Calculated properties

crystal & symmetry & system & method & result & observed \\
\hline
In$_{2}$CaO$_{4}$ & Fd$\bar{3}$m, No. 227 & - & DFT (r2SCAN) & density 5.547 g/cm³; mean distance to the nearest neighbour 2.203 Å; lattice constant a 9.280 Å; mean distance from the Ca site to its 4 nearest neighbours 2.234 Å & - \\
CoRuSc$_{2}$ & P4/mmm, No. 123 & - & DFT (r2SCAN) & density 6.615 g/cm³; mean distance to the nearest neighbour 2.726 Å; lattice constant a 3.159 Å; lattice constant c 6.287 Å; mean distance from the Co site to its 8 nearest neighbours 2.720 Å & - \\
CaLi$_{2}$Cl$_{2}$Br$_{2}$ & Cmmm, No. 65 & - & DFT (r2SCAN) & density 2.810 g/cm³; mean distance to the nearest neighbour 2.739 Å; lattice constant a 7.627 Å; lattice constant b 11.14 Å; lattice constant c 3.961 Å; mean distance from the Ca site to its 6 nearest neighbours 2.786 Å & - \\
SnCu$_{2}$BeSeS$_{3}$ & P1, No. 1 & - & hybrid DFT (HSE06) & density 4.617 g/cm³; mean distance to the nearest neighbour 2.224 Å; lattice constant a 5.396 Å; lattice constant b 5.425 Å; lattice constant c 6.501 Å; mean distance from Se to its 4 nearest neighbours 2.418 Å & - \\
Ag$_{2}$BeBr$_{4}$ & I$\bar{4}$2m, No. 121 & - & DFT (r2SCAN) & density 4.376 g/cm³; mean distance to the nearest neighbour 2.340 Å; lattice constant a 6.204 Å; lattice constant c 10.73 Å; mean distance from the Ag site to its 4 nearest neighbours 2.698 Å & - \\
Ba2ZnWO6 & Fm-3m & - & DFT (r2SCAN) & density 7.672 g/cm³; mean distance to the nearest neighbour 2.138 Å; lattice constant a 8.126 Å; mean distance from the Ba site to its 12 nearest neighbours 2.875 Å & a = 8.118 Å (powder XRD) \\
Hf2RuRh & Fm-3m & - & DFT (r2SCAN) & density 13.77 g/cm³; mean distance to the nearest neighbour 2.801 Å; lattice constant a 6.468 Å; mean distance from the Hf site to its 8 nearest neighbours 2.801 Å & - \\
beta-AlLi & Fd$\bar{3}$m, No. 227 & +1.5% equibiaxial strain in (110) & DFT (r2SCAN) & density 1.721 g/cm³; mean distance to the nearest neighbour 2.751 Å; shortest distance from Al to its first shell of neighbours 2.752 Å; longest distance from Al to its first shell of neighbours 2.789 Å; strain normal to the (110) plane -0.378 % & unstrained AlLi (δ, cubic, Fd-3m): density = 1.725 g/cm³ \\
RbGe & P-62m & - & DFT (r2SCAN) & density 2.785 g/cm³; mean distance to the nearest neighbour 2.971 Å; lattice constant a 9.468 Å; lattice constant c 7.286 Å; mean distance from the Ge site to its first shell of neighbours 2.210 Å & RbGe (cubic, P-43n): density = 3.63 g/cm³ \\
AlGa$_{4}$CuTe$_{8}$ & P$\bar{4}$2m, No. 111 & - & hybrid DFT (HSE06) & density 5.406 g/cm³; mean distance to the nearest neighbour 2.617 Å; lattice constant a 5.946 Å; lattice constant c 12.08 Å; mean distance from the Ga site to its 4 nearest neighbours 2.652 Å & - \\
Li$_{2}$Ca & Fd$\bar{3}$m, No. 227 & - & DFT (r2SCAN) & density 1.049 g/cm³; mean distance to the nearest neighbour 3.293 Å; lattice constant a 8.807 Å; mean distance from the Li site to its 6 nearest neighbours 3.114 Å & a = 8.856 Å (diffraction) \\
ordered Cd$_{0.5}$Hg$_{0.5}$S & Pmn2$_{1}$, No. 31 & - & DFT (r2SCAN) & density 6.091 g/cm³; mean distance to the nearest neighbour 2.549 Å; lattice constant a 4.179 Å; lattice constant b 8.340 Å; lattice constant c 5.900 Å; mean distance from the S site to its 4 nearest neighbours 2.556 Å & - \\